{"compound": "Al5WNbTi", "space_group": "No. 123", "method": "DFT (PBE)", "volume [Å3/atom]": 16.1}
{"compound": "Na2Se", "space_group": "Fm-3m", "system": "on the lattice of Na2S", "method": "DFT (PBEsol)", "electron band mass [m0]": 0.23}
{"compound": "Al6ScLi", "space_group": "No. 225", "method": "PET-OMAD-S (machine-learned potential)", "G_VRH [GPa]": 53.02, "Young's modulus (Voigt–Reuss–Hill average) [GPa]": 127.6, "ω_max(Γ) of the simulation cell [1/cm]": 356.7, "ΔH_mix relative to ScAl3 (Pm-3m) and LiAl3 (Pm-3m) [meV per atom]": -3.843, "Poisson's ratio (Voigt–Reuss–Hill average)": 0.204, "longitudinal wave velocity of the polycrystalline aggregate [km s⁻¹]": 7.295}
{"compound": "bcc Ta", "system": "biaxially strained by +1.5% in the (001) plane, cell otherwise fixed", "method": "DFT (r2SCAN)", "density of states within about 0.2 eV of the Fermi energy [states/eV per atom]": 1.294, "mean Fermi speed [10⁵ m/s]": 5.963, "free-carrier plasma energy averaged over all directions [eV]": 8.555, "Drude ħω_p (ab-plane component) [eV]": 8.486, "c-axis unscreened plasma energy [eV]": 8.690, "ρ × λ (directional average) [10⁻¹⁶ Ω m²]": 4.476, "expt.": "unstrained Ta (Im-3m): plasma energy = 6.2 eV"}
{"compound": "β-Sn", "system": "under biaxial strain of +1% in the (001) plane", "method": "PBE+D3(BJ)", "density of states within about 0.2 eV of the Fermi energy [states/eV per atom]": 0.482, "mean Fermi speed [10⁵ m/s]": 12.70, "energy difference ΔE with respect to the unstrained lattice [meV per atom]": 2.054, "average in-plane stress (tensile positive) [GPa]": 1.213}
{"compound": "α-Zr", "space_group": "No. 194", "method": "DFT (r2SCAN)", "volume [Å3/atom]": 23.5, "expt.": "volume = 23.28 Å³/atom (diffraction)"}
{"compound": "wurtzite CdSe", "space_group": "No. 186", "method": "DFT (r2SCAN)", "volume [Å3/atom]": 29.0, "expt.": "volume = 28.05 Å³/atom (diffraction)"}
{"compound": "wurtzite ZnS", "space_group": "No. 186", "system": "under an applied pressure of 2.5 GPa", "method": "DFT (PBEsol)", "elastic Debye temperature θ_D [K]": 349.5, "expt.": "ZnS (cubic, F-43m) at ambient pressure: Debye temperature = 315 K (300 K)"}
{"compound": "HgNa2O2", "space_group": "No. 139", "method": "DFT (PBEsol)", "C33 [GPa]": 173.1, "C44 [GPa]": 11.94, "Poisson's ratio (Voigt–Reuss–Hill average)": 0.293, "longitudinal wave velocity of the polycrystalline aggregate [km s⁻¹]": 3.599, "transverse elastic wave velocity in the polycrystal [km s⁻¹]": 1.948, "elastic Debye temperature θ_D [K]": 259.9}
{"compound": "BeSO4", "space_group": "No. 82", "system": "under biaxial strain of -1% in the (001) plane", "method": "SevenNet-l3i5 (machine-learned potential)", "volume [Å3/atom]": 12.3, "expt.": "unstrained BeSO4 (I-4): volume = 11.59 Å³/atom (diffraction)"}
{"compound": "HfSiC2", "space_group": "No. 156", "method": "GLLB-SC", "harmonic mean of the directional hole effective masses [m0]": 1.997}
{"compound": "MgSnO3", "space_group": "R-3", "system": "on the lattice of MgTiO3", "method": "HSEsol", "theoretical band-gap energy [eV]": 5.14, "expt.": "MgSnO3 (phase not stated): optical gap = 3.38 eV (film, direct allowed, spray-deposited from 1:1 Mg:Sn solution, annealed at 500 C, Tauc plot)"}